Computed values

Crystal  Space group  System  Theory  Remark  Highest-frequency Γ mode without LO–TO splitting [cm-1]  measured
NbCu<sub>2</sub>Al<sub>6</sub>  Fmmm, no. 69  -  MACE-MPA-0 (machine-learned potential)  without LO-TO splitting  351  -
Cd<sub>4</sub>ZnS<sub>4</sub>Te  Imm2, no. 44  -  Stillinger-Weber (force field)  without LO-TO splitting  428  -
Ta<sub>2</sub>Ru<sub>3</sub>IrCo<sub>2</sub>  Pmm2, no. 25  -  SevenNet-0 (machine-learned potential)  without LO-TO splitting  190  -
β-InSe  P6<sub>3</sub>/mmc, no. 194  +2% biaxial strain in the (0001) plane, other dimensions held  SevenNet-l3i5+D3(BJ) (machine-learned potential)  without LO-TO splitting  208  unstrained InSe (P63/mmc): highest zone-centre phonon = 227 cm⁻¹ (micro-Raman at room temperature)
RbInAsH  P63mc  -  PBEsol  without LO-TO splitting  1488  -
Na<sub>6</sub>Fe<sub>2</sub>O<sub>5</sub>  Cm, no. 8  -  MACE-MPA-0 (machine-learned potential)  without LO-TO splitting  602  -
BaZnHgGa<sub>2</sub>  Imm2, no. 44  -  PET-OMAD-S (machine-learned potential)  without LO-TO splitting  174  -
BaPt<sub>2</sub>Sb<sub>2</sub>  I4/mmm, no. 139  -  SG4  without LO-TO splitting  169  -
Hf<sub>4</sub>Ir  Ibam, no. 72  -  PET-OMat-S (machine-learned potential)  without LO-TO splitting  213  -
ScBr<sub>2</sub>I  C2/m, no. 12  -  rev-vdW-DF2  without LO-TO splitting  278  -
RbCrTe<sub>2</sub>O<sub>8</sub>  P-3, no. 147  -  PET-OMat-S (machine-learned potential)  without LO-TO splitting  824  -
CdZn3SeTe3  Amm2  -  PBEsol  without LO-TO splitting  183  -
WNi<sub>2</sub>Si<sub>3</sub>  R3m, no. 160  -  PET-OMat-S (machine-learned potential)  without LO-TO splitting  377  -
Sr<sub>2</sub>TiPbO<sub>6</sub>  R-3, no. 148  -  SevenNet-0 (machine-learned potential)  without LO-TO splitting  689  -
Rh2CoPb  I4/mmm  -  PET-OMat-S (machine-learned potential)  without LO-TO splitting  185  -
PtPbO4  #109  -  MACE-MPA-0 (machine-learned potential)  without LO-TO splitting  607  -
LaSc2ZnN  P4/mmm  -  r2SCAN  without LO-TO splitting  410  -
NaNbO3  Pm-3m  at 2 GPa  r2SCAN  without LO-TO splitting  552  -
Hg<sub>3</sub>SnS<sub>4</sub>  Pm-3m, no. 221  -  PET-MAD-S 1.6 (machine-learned potential)  without LO-TO splitting  239  -
Nb<sub>3</sub>Ru<sub>5</sub>Ni<sub>4</sub>  Pmmm, no. 47  -  PBEsol  without LO-TO splitting  248  -
NiCo<sub>6</sub>In  P4/mmm, no. 123  -  PBEsol  without LO-TO splitting  273  -
CoRhAg14  Cmmm  -  PET-OMat-S (machine-learned potential)  without LO-TO splitting  180  -
NaScBi<sub>2</sub>O<sub>6</sub>  R3, no. 146  -  PBEsol  without LO-TO splitting  543  -
LaY<sub>2</sub>Co<sub>2</sub>B<sub>2</sub>P<sub>3</sub>  I4/mmm, no. 139  -  PET-OMat-S (machine-learned potential)  without LO-TO splitting  632  -
Zn8SeTe7  Pmm2  -  PBEsol  without LO-TO splitting  205  -
Co<sub>2</sub>PtNi<sub>2</sub>Al<sub>3</sub>  Pmm2, no. 25  -  MACE-MPA-0 (machine-learned potential)  without LO-TO splitting  339  -
SiCl<sub>2</sub>F<sub>3</sub>I  Cmce, no. 64  at 2 GPa  r²SCAN+D3(BJ)  without LO-TO splitting  1030  -
C<sub>8</sub>H<sub>4</sub>As<sub>2</sub>  P2<sub>1</sub>/c, no. 14  at 4 GPa  r²SCAN+D3(BJ)  without LO-TO splitting  3199  -
Zn2GePbP4  I-4  -  SevenNet-0 (machine-learned potential)  without LO-TO splitting  311  -
LiTiIrSn  F-43m, no. 216  -  BLYP  without LO-TO splitting  386  -
MnRhCoGe  F-43m, no. 216  -  LDA  without LO-TO splitting  259  -
Rh5Ag3  Pmm2  -  MACE-MPA-0 (machine-learned potential)  without LO-TO splitting  192  -